Simulation summary

Ca2Mn2SiGe3 (Immm, no. 71) by PBE → maximum local spin moment 2.910 μ_B
Rb2Fe3GeF12 (C2/m, no. 12) by r2SCAN → maximum local spin moment 3.700 μ_B
PbRuO2S (P4/mmm) by PBEsol (remark: doubtful) → maximum local spin moment 0.001 μ_B
ScBi2FeO6 (R3, no. 146), (0001) plane strained biaxially by +1.5% by LAK (remark: not the ground state) → maximum local spin moment 4.128 μ_B
gallium ferrite (R32, no. 155) by HSE06 (remark: not the ground state) → maximum local spin moment 4.011 μ_B [measured: FeGaO3 (Pna21): ordered moment = 3.9 μB (for Fe, Fe1 site)]
AgCuCr2Se4 (Cm, no. 8), (001) plane strained biaxially by +1% by PBE → maximum local spin moment 2.738 μ_B
Cs2NaFeF6 (Fm-3m, no. 225), (001) plane strained biaxially by -4.5% by LDA → maximum local spin moment 3.869 μ_B
CdCl2-type cobalt chloride by LDA → maximum local spin moment 2.402 μ_B [measured: ordered moment = 3.1 μB (rhombohedral, for Co, neutron diffraction)]